Calculated properties

Ta3Ag [Cmmm, no. 65] / DFT-PBEsol / electron-phonon mass enhancement parameter λ: 0.567 / electronic mean free path ℓ at 300 K: 5.292 nm
AuAgS4 [P2/c] / PBEsol+D3 / calculated E_g^dir: 0.827 eV
TiIrCu2 [P4/mmm, no. 123] / DFT-PBEsol / direction-averaged ρλ: 10.61 10⁻¹⁶ Ω m² / ρλ figure of merit for basal-plane transport: 8.292 10⁻¹⁶ Ω m² / ρλ product along [001]: 24.05 10⁻¹⁶ Ω m² / Poisson's ratio (Voigt–Reuss–Hill average): 0.345 / longitudinal sound velocity v_l (polycrystalline): 5.098 km s⁻¹ / polycrystalline transverse sound velocity: 2.480 km s⁻¹
AgTaPt2 [Pmm2, no. 25] / PET-OMAD-S (machine-learned potential) / ΔH_f: -0.35 eV/atom
Be3Zn2S5 [R3m] / PET-OMat-S (machine-learned potential) / elastic stiffness coefficient c44: 41.05 GPa / Poisson's ratio (Voigt–Reuss–Hill average): 0.257 / longitudinal sound velocity v_l (polycrystalline): 6.733 km s⁻¹ / polycrystalline transverse sound velocity: 3.850 km s⁻¹ / Debye temperature Θ_D from the average sound velocity: 497.9 K
SrAl2C2 [P-3m1, no. 164], biaxially strained by +1.6% in the (0001) plane / rSCAN / V/N: 14.5 Å3/atom
Bi2S3 [R-3c, no. 167], +1.6% strain applied along the [0001] axis / AM05 (remark: without LO-TO splitting) / highest Γ-point phonon frequency: 282 cm^-1
MoSi2C3 [I-4m2, no. 119] / MS1 / density of states within about 0.2 eV of the Fermi energy: 0.520 states/eV per atom
AlN [F-43m, no. 216], -1% strain applied along the [110] axis / DFT-PBEsol / softest optical mode frequency at q = 0 (negative if unstable): 651.6 cm^-1 / average ε_∞: 4.643 / n_∞ (orientational average): 2.155 [lab value: unstrained AlN (P63mc): refractive index = 2.2; unstrained AlN (zinc blende, F-43m): electronic permittivity = 4.2]
ordered Hf0.5Ti0.5Te2 [P2/m, no. 10], under an applied pressure of 3 GPa / rVV10 / softest optical mode frequency at q = 0 (negative if unstable): 74.64 cm^-1
vacancy-ordered double perovskite Cs2TiCl6 / r2SCAN+D3(BJ) / static relative permittivity: 5.9
RbLiGeF6 [P312, no. 149] / PET-MAD-S 1.6 (machine-learned potential) (remark: without LO-TO splitting) / highest Γ-point phonon frequency: 605 cm^-1
CsKSb2SSe3 [P1], -0.75% biaxial strain in the (001) plane / DFT-r2SCAN / softest optical mode frequency at q = 0 (negative if unstable): 25.99 cm^-1 / average ε_∞: 5.150 / n_∞ (orientational average): 2.269
NaScBi2O6 [R3] / DFT (LDA) (remark: doubtful: it includes the strain energy of another functional's geometry) / ΔH_f: -2.09 eV/atom
Ru6AlSi [P4/mmm, no. 123] / PET-OMat-S (machine-learned potential) / elastic stiffness coefficient c44: 68.03 GPa / Poisson's ratio (Voigt–Reuss–Hill average): 0.403 / longitudinal sound velocity v_l (polycrystalline): 5.446 km s⁻¹ / polycrystalline transverse sound velocity: 2.196 km s⁻¹ / Debye temperature Θ_D from the average sound velocity: 308.7 K
Pb3As4 [P-43m, no. 215] / DFT-PBEsol / Poisson's ratio (Voigt–Reuss–Hill average): 0.294 / longitudinal sound velocity v_l (polycrystalline): 2.457 km s⁻¹ / polycrystalline transverse sound velocity: 1.327 km s⁻¹ / Debye temperature Θ_D from the average sound velocity: 144.1 K
Li3TaO4 [C2/m], +2% biaxial strain in the (001) plane / DFT-PBEsol / strain energy E_s: 4.714 meV per atom / mean in-plane stress (negative in compression): 3.894 GPa
Zr2SSe2Te [Pm, no. 6], +2.4% strain applied along the [001] axis / HSE12 / calculated E_g^dir: 0.787 eV
CSi3 [Pmn2_1, no. 31] / PET-OMAD-S (machine-learned potential) / V/N: 14.3 Å3/atom
HfCo3Zn2 [P4/mmm, no. 123] / PET-OMat-S (machine-learned potential) / ΔH_f: -0.16 eV/atom
MgTi2Sn [P4/mmm, no. 123] / DFT-PBEsol (remark: without LO-TO splitting) / highest Γ-point phonon frequency: 300 cm^-1
MnFe3 [Pm-3m, no. 221] / DFT-PBEsol (remark: doubtful) / density of states within about 0.2 eV of the Fermi energy: 0.936 states/eV per atom / average v_F: 3.061 10⁵ m/s / DOS spin polarization near E_F: -36.53 % / Hill-averaged shear modulus G_H: 155.2 GPa / aggregate Young's modulus Y (VRH): 376.3 GPa / elastic stiffness coefficient c11: 333.0 GPa
SrIrGe3 [I4mm], on the lattice of SrNiGe3 / DFT-r2SCAN / ρλ product along [001]: 13.76 10⁻¹⁶ Ω m²
Ag2Al7 [P-31m, no. 162] / PET-OMat-S (machine-learned potential) / B_0: 79 GPa
HfAg2 [P6/mmm, no. 191] / PET-OMat-S (machine-learned potential) / softest optical mode frequency at q = 0 (negative if unstable): 46.60 cm^-1
ZnCd3S3Se [P3m1], at 1 GPa / DFT-PBEsol / V/N: 23.7 Å3/atom
h-BN [P6_3/mmc, no. 194], -1.5% strain applied along the [1-100] axis / RS-DDH / calculated E_g^dir: 6.837 eV [lab value: BN (hexagonal (layered), P63/mmc): smallest direct gap = 6.42 eV (film, 300 K, photocurrent excitation spectroscopy)]
PbCd3TeSSe2 [Cm, no. 8], using the PbZn3TeSSe2 cell parameters / PBEsol+D3(BJ) (remark: doubtful: a control may not isolate what it is meant to, or may not be quite as described) / calculated E_g^dir: 1.511 eV
SrMgS2O8 [R-3], on the lattice of BaMgS2O8 / G0W0+BSE / E_b (lowest direct exciton): 1.236 eV / BSE refractive index at 589 nm: 1.627
NbPd2Al3 [P4/mmm, no. 123] / TM / V/N: 14.9 Å3/atom
Ba2GeO4 [Ama2] / DFT-r2SCAN / electron effective mass: 0.41 m₀
BaSrLaRuO6 [R3, no. 146] / PBEsol+SOC (remark: not the ground state) / magnetization M: 0.30 Bohr magnetons per atom